Computed values

When wurtzite MgSe(10-10) (space group P6$_3$mc, hexagonal) (thickness t = 14.6 Å) is calculated with r2SCAN+D3(BJ), the ionisation energy is 6.51 eV.
We ran PBE+D2 on a nanosheet of bulk Janus 3R-MoSSe (1 layer thick) (remark: doubtful) and found that its ionisation energy is 6.00 eV.
When monoclinic ZrO$_2$(0 0 1) (space group P2$_1$/c, monoclinic) (thickness t = 5.2 Å) is calculated with DFT-PBEsol, the ionisation energy is 7.13 eV.
We ran LAK on 4H-Ge(0001) (13.4 Å thick hydrogen-passivated film) and found that its ionisation energy is 4.54 eV.
When a nanosheet of Ge$_2$Sc$_2$Se$_5$ (space group P-3m1, trigonal) (thickness of 2 layers) is calculated with DFT (LDA), the ionisation energy is 6.00 eV.
When a nanosheet of Bi$_2$Sb$_2$SeTe$_5$ (space group Cm, monoclinic) (1 layer thick) is calculated with DFT-HSE06 (remark: doubtful), the ionisation energy is 5.36 eV.
We ran DFT-HSE06 on In$_3$PAs$_2$(1 0 0) (space group Imm2, orthorhombic) (thickness t = 6.4 Å) and found that its ionisation energy is 5.37 eV.
In the lab, BaO (Fm-3m) shows an ionisation energy of 5 eV (photoemission threshold). We ran DFT-PBE on NaCl-type BaO(1 1 0) (thickness t = 7.9 Å) and found that its ionisation energy is 2.72 eV.
We ran DFT-PBE on the (110) surface of MgCO3 (space group Pnma) (4.7 Å film) and found that its ionisation energy is 6.72 eV.
We ran PBE+D3(BJ) on the (11-20) surface of CdZnSeTe (space group P3m1) (6.5 Å film) and found that its ionisation energy is 5.41 eV.
As measured, the (110) surface of GaP (F-43m) has an ionisation energy of 6.01 eV ((110) face). We ran HSE06@PBE on the (110) surface of zinc-blende GaP (space group F-43m) (17.3 Å film) and found that its ionisation energy is 5.74 eV.
We ran DFT-PBEsol on diamond cubic Si(1 1 1) (space group Fd-3m, cubic) (9.4 Å thick hydrogen-passivated film) and found that its ionisation energy is 4.78 eV.
When ordered InSb$_{0.5}$As$_{0.5}$(0 1 0) (space group Cm, monoclinic) (thickness t = 6.7 Å) is calculated with DFT-r2SCAN, the ionisation energy is 4.92 eV.
When Ga$_2$AlPAs$_2$(0 1 0) (space group Imm2, orthorhombic) (thickness t = 11.9 Å) is calculated with PBEsol+D3, the ionisation energy is 5.16 eV.
When a sheet of Sb2Te3 (space group R-3m) (2 layers) is calculated with PBE+D3(BJ), the ionisation energy is 4.64 eV.
In experiments on KI (Fm-3m), the ionisation energy is 7.3 eV (photoemission threshold). We ran SCAN on the (001) surface of KI (space group Fm-3m) (7.0 Å film) and found that its ionisation energy is 6.04 eV.
Measurements on PbS (Fm-3m) find an ionisation energy of 5 eV (photoemission threshold). When the (0 0 1) face of galena (PbS) (thickness t = 14.9 Å) is calculated with DFT-PBE, the ionisation energy is 4.30 eV.
We ran HSE06@PBE on a (001) film of MgSiO3 (about 7 Å thick) and found that its ionisation energy is 8.03 eV.
When MgCd$_2$S$_3$(0 1 0) (space group Imm2, orthorhombic) (thickness t = 12.2 Å) is calculated with DFT-r2SCAN, the ionisation energy is 6.54 eV.
When the (11-20) surface of Ga2Al3P3As2 (space group R3m) (5.9 Å film) is calculated with DFT-PBE, the ionisation energy is 5.44 eV.
When a nanosheet of ordered GaTe$_{0.5}$Se$_{0.5}$ (space group R3m, rhombohedral) (1 layer thick) is calculated with PW91 (remark: doubtful), the ionisation energy is 5.48 eV.
We ran r2SCAN+D4 on the (1 1 1) face of diamond (C) (10.3 Å thick hydrogen-passivated film) and found that its ionisation energy is 3.63 eV.
When a nanosheet of Sb$_2$SeTe$_2$ (at an in-plane biaxial strain of +1.2%) is calculated with DFT (LDA), the ionisation energy is 5.19 eV.
We ran DFT-PBE on Sc$_2$TaNbO$_8$(0 1 0) (space group Cmmm, orthorhombic) (thickness t = 10.4 Å) and found that its ionisation energy is 7.03 eV.